[SevenNet-0 (machine-learned potential)] W4Ru3Co (I4/mmm): volume = 14.7 Å³ per atom
[DFT (PBEsol)] Al7Sb5As2 (R3m), P = 1.5 GPa: volume = 26.8 Å³ per atom
[BEEF-vdW] hafnium metal (Hf) (Im-3m): volume = 22.3 Å³ per atom [experimental value: Hf (P63/mmc): volume = 22.35 Å³/atom (diffraction)]
[r2SCAN meta-GGA] FeGa6Ge2 (P-62m): volume = 16.5 Å³ per atom